DFT results

When RuIrO₄ (space group P2₁/c, No. 14) is calculated with r2SCAN meta-GGA, the minimum first-shell distance around O is 1.979 Å and the maximum distance from O to its first-shell neighbors is 2.008 Å.
When MnCoC2O6 (space group R-3) (-2.25% biaxial strain in the (0001) plane) is calculated with GGA-PBE, the cell parameter a is 4.638 Å, the cell length c is 15.77 Å, the ρ is 3.967 g/cm3, the average nearest-neighbor distance is 1.465 Å, the minimum first-shell distance around O is 1.297 Å and the maximum distance from O to its first-shell neighbors is 1.297 Å.
We ran GGA-PBEsol on FeCoB (space group Fmmm) (+4.5% shear strain between [010] and [100]) and found that its density of electronic states g(E) within roughly 0.2 eV on either side of the Fermi level is 0.840 states/eV per atom, its spin polarization ratio near the Fermi energy is -20.79 %, its largest on-site spin moment is 1.760 μB, its strain energy per atom is 8.212 meV/atom and its shear stress component is 6.794 GPa.
We ran SCAN on GePbCSn (space group R3m, No. 160) and found that its density of electronic states g(E) within roughly 0.2 eV on either side of the Fermi level is 0.191 states/eV per atom and its Fermi-surface average of vF is 5.162 10⁵ m/s.
We ran r2SCAN+rVV10 on alpha-AuO₂F₆ (at 2 GPa) (remark: doubtful: the result may owe much to the strain of another method's geometry) and found that its density of electronic states g(E) within roughly 0.2 eV on either side of the Fermi level is 0.784 states/eV per atom.
When Al4SnO8 (space group C2/m) is calculated with PBE+D3(BJ) (remark: doubtful: it includes the strain energy of another functional's geometry), the ΔHf is -2.76 eV per atom.
We ran PET-OMat-S (machine-learned potential) on cesium lead tribromide (space group Amm2, No. 38) (+2.4% [010] uniaxial strain) and found that its mean atomic volume is 42.8 Å3/atom. Measurements on unstrained CsPbBr3 (Pnma) find a volume of 39.83 Å³/atom (diffraction).
We ran r2SCAN meta-GGA on β1-Cu₃Al (space group Fm3̄m, No. 225) and found that its density of electronic states g(E) within roughly 0.2 eV on either side of the Fermi level is 0.259 states/eV per atom and its Fermi-surface average of vF is 12.24 10⁵ m/s.
When zinc silicon nitride (space group R3m, No. 160) (at 10 GPa) is calculated with GGA-PBEsol, the calculated minimum direct band gap is 0.914 eV.
We ran r2SCAN meta-GGA on AgSi₂ (space group I4/mcm, No. 140) and found that its density of electronic states g(E) within roughly 0.2 eV on either side of the Fermi level is 0.406 states/eV per atom.
When WMoP₃Bi (space group Cm, No. 8) is calculated with PET-MAD-S 1.6 (machine-learned potential), the mean atomic volume is 17.1 Å3/atom.
When rocksalt lithium chloride (biaxially strained by +2% in the (001) plane) is calculated with GGA-PBEsol, the ρ is 2.110 g/cm3, the average nearest-neighbor distance is 2.500 Å, the minimum first-shell distance around Cl is 2.500 Å, the maximum distance from Cl to its first-shell neighbors is 2.583 Å and the ε⊥ (normal to the (001) plane) is -1.262 %. Experimentally, unstrained LiCl (Fm-3m) has a density of 2.07 g/cm³ (theoretical density).